Calculated properties

Crystal; Symmetry; Case; Method; Remark; Result; experimental value
In₂Ti₃Zn; P4/mmm; -; HSE12s; -; D(E) averaged from about 0.4 eV below to about 0.4 eV above EF 0.654 states/eV per atom; -
Nb₂SSe₃; P3m1; -; r2SCAN+D3(BJ); -; D(E) averaged from about 0.2 eV below to about 0.2 eV above EF 0.910 states/eV per atom; -
Li3PSe4; Pmn21; -; DFT-r2SCAN; -; "wavenumber of the lowest-lying optical phonon at the Brillouin zone centre (negative if imaginary) 43.45 cm-1; ε∞ (isotropic average) 4.545; orientationally averaged refractive index in the long-wavelength limit 2.132"; -
alpha-cristobalite GeO₂; -; +2.25% [100] uniaxial strain; r2SCAN+D3(BJ)-ATM; without LO-TO splitting; highest optical phonon frequency at Γ 949 cm-1; unstrained GeO2 (rutile-type, P42/mnm): highest zone-centre phonon = 873 cm⁻¹ (300 K, micro-Raman spectroscopy)
Br₄InKRb₂; P2/m; -1% [001] uniaxial strain; DFT-HSE06; -; calculated energy band gap 3.87 eV; -
L10 PtV; -; -; TM; -; V/N 13.9 A^3/atom; volume = 14.08 Å³/atom (diffraction)
SiH3I; Pmn21; at 3 GPa; r2SCAN+D3(BJ); without LO-TO splitting; highest optical phonon frequency at Γ 2295 cm-1; -
3R beta-CCuNS; -; -; evGW0@r2SCAN; -; calculated energy band gap 3.44 eV; band gap = 3.6 eV (beta, hexagonal (rhombohedral), powder, UV-visible absorption)